First-principles data

DFT-PBEsol run on TaW7 (space group C2/m, monoclinic) finished: ΔEf = -0.06 eV per atom
AM05 run on ordered In0.5Ga0.375Al0.125N (space group Pm, monoclinic), shear strain of +3% between the [001] and [010] directions finished: me* = 0.08 m₀
DFT (r2SCAN) run on NiCs2O2 (space group I4/mmm, tetragonal) finished: highest spin magnetic moment among all atomic sites = 1.274 μB
WC run on Sn4IrLa2 (space group Amm2, orthorhombic), ε_biax = +3% in the (010) plane finished: D(E) averaged from about 0.2 eV below to about 0.2 eV above EF = 0.537 states/eV per atom
PBE+D3(BJ) run on W2SSe3 (space group Pmn21) finished: wavenumber of the lowest-lying optical phonon at the Brillouin zone centre (negative if imaginary) = 26.53 1/cm, average ε∞ = 12.75, mean long-wavelength refractive index = 3.570
DFT (LDA) run on CoNiGeSi (space group Pmn21), +1.2% uniaxial strain along [010] finished: V/N = 12.0 Å3/atom
DFT (r2SCAN) run on BeZnSTe (space group Cm), +1.6% biaxial strain in the (001) plane finished: hole conductivity effective mass (directional harmonic mean) = 0.347 m₀, E(ε) − E(0) = 3.706 meV atom⁻¹, ⟨σ∥⟩ (tension positive) = 1.829 GPa
DFT-PBE run on ordered W0.5Mo0.5Si2 (space group P4/mmm, tetragonal) finished: D(E) averaged from about 0.2 eV below to about 0.2 eV above EF = 0.091 states/eV per atom
DFT (r2SCAN) run on GeSi2 (space group P-3m1, trigonal), ε_biax = -2% in the (0001) plane finished: calculated bandgap = 0.57 eV
PET-MAD-S 1.6 (machine-learned potential) run on ordered Sn0.5Ge1.5Pb (space group I-4m2, tetragonal), +1.5% strain applied along the [100] axis finished: E(ε) − E(0) = 1.151 meV atom⁻¹, uniaxial stress (+ tensile, − compressive) = 0.812 GPa
DFT-PBEsol run on GaInNAs (space group R3m, rhombohedral), ε_biax = -2% in the (11-20) plane finished: D(E) averaged from about 0.2 eV below to about 0.2 eV above EF = 0.295 states/eV per atom
DFT-PBEsol run on Ag2LiScCl6 (space group Fm-3m), at 6 GPa finished: me* = 0.31 m₀
DFT-PBEsol run on ZrSnSe2Te2, sheet, +3% biaxial strain in its plane finished: average nearest-neighbor distance ⟨dNN⟩ = 2.760 angstrom, out-of-plane distance between the outermost atoms = 3.318 angstrom, min. Sn–1NN distance = 2.783 angstrom, d_max from Sn to its first coordination shell = 2.991 angstrom
r2SCAN+rVV10 run on Mo2Se3Te (space group P3m1), +0.8% biaxial strain in the (0001) plane finished: hole conductivity effective mass (directional harmonic mean) = 1.038 m₀
DFT-PBE run on ZrC (space group Fm-3m), on the lattice of TaC finished: average nearest-neighbor distance ⟨dNN⟩ = 2.240 angstrom, average nearest-neighbor distance at the 6-coordinate Zr site = 2.240 angstrom
DFT-PBE run on Mg4GeSnO8 (space group P3m1) finished: density ρ = 4.143 g/cm^3, average nearest-neighbor distance ⟨dNN⟩ = 1.926 angstrom, unit-cell parameter a = 6.119 angstrom, cell length c = 5.150 angstrom, average nearest-neighbor distance at the 4-coordinate Sn site = 1.979 angstrom
DFT-PBE run on HfLu (space group P-6m2), on the lattice of HfZr finished: average nearest-neighbor distance ⟨dNN⟩ = 3.161 angstrom, average nearest-neighbor distance at the 12-coordinate Lu site = 3.189 angstrom
HSE06@PBE run on LaYAl2O6 (space group I-42m), +1% uniaxial strain along [001] finished: calculated minimum vertical band gap = 5.379 eV
SCAN run on CdCl2-type cadmium(II) bromide (remark: doubtful: it includes the strain energy of another functional's geometry) finished: ΔEf = -1.15 eV per atom [experiment: formation enthalpy -316.4 kJ/mol]
r2SCAN+D3(BJ)-ATM run on ZnSn3O4 (space group Fmm2, orthorhombic) finished: me* = 0.33 m₀
DFT (r2SCAN) run on Nb2TaN3 (space group Pmn2_1, orthorhombic) finished: d_max from Nb to its first coordination shell = 2.241 angstrom
DFT-PBEsol run on CdZnS2 (space group P3m1), -3.6% uniaxial strain along [0001] (remark: without LO-TO splitting) finished: highest phonon wavenumber at q = 0 (without LO–TO splitting) = 336 1/cm
DFT (r2SCAN) run on polar orthorhombic hafnium dioxide (space group Pca2_1, orthorhombic), ε_biax = -2.4% in the (001) plane finished: calculated minimum vertical band gap = 4.936 eV [experiment: unstrained HfO2 (monoclinic, P21/c): smallest direct gap 5.61 eV (powder, 300 K, diffuse reflectance)]
MACE-MPA-0 (machine-learned potential) run on ordered PdNiGe0.5Si1.5 (space group Pm, monoclinic) finished: compression modulus = 146 GPa